Compound  Space group  Case  Theory  Lattice thermal conductivity (a) [W/(m K)]  Lattice thermal conductivity (b) [W/(m K)]  Lattice thermal conductivity (c) [W/(m K)]  experimental value
ordered Cd0.5Zn0.5Te  Cm  at T = 300 K  r2SCAN+rVV10  4.2  4.3  4.0  Cd0.5Zn0.5Te (alloy, F-43m): thermal conductivity 2.473 W/(m K) (295 K, photopyroelectric diffusivity and effusivity)